Calculated properties

[PET-OMAD-S (machine-learned potential)] K2Mg2PAs (P4mm): formation energy = -0.7 eV/atom
[HSE06] YScSbAsO8 (I-4m2): density = 4.878 g/cm³, mean distance to the nearest neighbour = 1.842 Å, lattice constant a = 6.945 Å, lattice constant c = 6.472 Å, mean distance from As to its 4 nearest neighbours = 1.680 Å, mean distance from Sb to its 4 nearest neighbours = 1.862 Å
[HSE06] ordered Al0.5In0.5Sc (Cmcm) (remark: without LO-TO splitting): highest zone-center phonon = 280 cm-1
[HSE06] LuNi2Si2 (I4/mmm), +1% [100] uniaxial strain: density of states within about 0.2 eV of the Fermi level = 0.394 states/eV per atom, energy relative to the unstrained cell = 0.806 meV/atom, uniaxial stress, positive in tension = 1.913 GPa
[PBEsol] Pt2IrZn (Cmmm): density of states within about 0.2 eV of the Fermi level = 0.705 states/eV per atom, mean Fermi velocity = 5.360 10⁵ m/s, shear modulus (Hill average) = 115.1 GPa, Young's modulus (Hill average) = 302.2 GPa, Drude plasma energy (mean over directions) = 7.231 eV, resistivity times mean free path, ρλ (mean over directions) = 6.397 10⁻¹⁶ Ω m²
[PBEsol+U] NdFeSi3 (I4mm): magnetic moment = 0.7 μB/atom
[vdW-DF2] VRuIrPt (Pmmm): lowest optical phonon at the zone centre (negative if imaginary) = -68.63 cm⁻¹
[HSE06] Ti2S (P63/mmc), cell parameters taken from Ti2Se: calculated band gap = 0.0 eV [experiment: unstrained Ti2S (Pnnm): band gap = 0 eV (metallic, no gap)]
[r2SCAN] TiWSi2O8 (Imm2): highest zone-centre vibration of the computed cell = 901.6 cm⁻¹, largest spin moment on one atom = 0.602 μB
[r2SCAN] IrO3 (R-3c): lattice constant a = 4.807 Å, lattice constant c = 12.75 Å, density = 9.377 g/cm³, mean distance to the nearest neighbour = 1.903 Å
[HSE06] KLuO2 (R-3m) (remark: without LO-TO splitting): highest zone-center phonon = 501 cm-1
[LDA] SiTeS (Ima2): hole mass (harmonic mean over directions) = 0.785 m_e, highest zone-centre vibration of the computed cell = 549.4 cm⁻¹
[HSE06] Ti2Ta2Cr (P-1): calculated band gap = 0.0 eV
[PET-MAD-S 1.6 (machine-learned potential)] BaAg2SnS3Se (P1): shear modulus (Hill average) = 15.86 GPa, Young's modulus (Hill average) = 41.55 GPa, Poisson's ratio (Hill average) = 0.310, longitudinal speed of sound in a polycrystal = 3.349 km/s, transverse speed of sound in a polycrystal = 1.757 km/s, elastic Debye temperature = 197.1 K
[HSE06] HfZrSi (Ima2): density of states within about 0.2 eV of the Fermi level = 0.361 states/eV per atom
[HSE06] ZrRh2Li (P4/mmm): elastic Debye temperature = 368.9 K
[HSE06] ordered Mg0.5Zn0.5S (R3m), biaxial ε_∥ = -1.5%, (0001) plane: calculated smallest direct gap = 3.721 eV
[r²SCAN+SOC] ordered Cd0.5Mg0.5S (R3m): volume = 24 Å³/atom
[PBEsol] ordered GaP0.5Sb0.5 (R3m), cell parameters taken from In2PSb: lowest optical phonon at the zone centre (negative if imaginary) = 43.16 cm⁻¹
[PBEsol] ZnSe (P42/mnm): calculated smallest direct gap = 1.387 eV [experiment: ZnSe (sphalerite, F-43m): band gap = 2.58 eV (at Γ)]
[r²SCAN+D3(BJ)] InTe (C2/m): lattice constant a = 7.491 Å, lattice constant b = 4.325 Å, lattice constant c = 9.260 Å, density = 5.574 g/cm³, mean distance to the nearest neighbour = 2.812 Å, mean distance from Te to its 3 nearest neighbours = 2.848 Å [experiment: InTe (tetragonal, I4/mcm): density = 6.29 g/cm³]
[PET-OMAD-S (machine-learned potential)] CdInPSe (R3m), -4.5% uniaxial strain along [0001], other dimensions held: energy relative to the unstrained cell = 18.03 meV/atom, uniaxial stress, positive in tension = -4.881 GPa
[HSE06+D3(BJ)] 3R-MoSe2, biaxial ε_∥ = +2.4%, (0001) plane: calculated band gap = 1.0 eV [experiment: MoSe2 (3-layer polytype, R3m): optical gap = 1.51 eV (nanostructure, 2 layers, photoluminescence)]
[MACE-MPA-0 (machine-learned potential)] PbGaAlSe4 (P4/nbm): bulk modulus = 35 GPa